Calculated properties

zinc blende cadmium(II) selenide, biaxial ε_∥ = +0.8%, (110) plane; AM05; average electron effective mass: 0.05 m₀; vs experiment: CdSe (F-43m): electron mass 0.119 m_e (film, doped, 10.5 nm, 4.2 K, cyclotron resonance)
Nb7Ir in R-3m; SevenNet-l3i5 (machine-learned potential) (remark: without LO-TO splitting); maximum zone-center phonon frequency (no LO-TO splitting): 219 cm-1
rhombohedral HfTaV2O6 in #146; v2-sregTM; near-Fermi-level density of states (DOS, window half-width ≈ 0.2 eV): 0.378 states/eV per atom; spin polarisation near the Fermi level: 68.44 %; largest local spin magnetic moment μ_spin: 2.284 μB
orthorhombic C13H9NSe in #19, 4 GPa; HISS; theoretical band-gap energy: 3.17 eV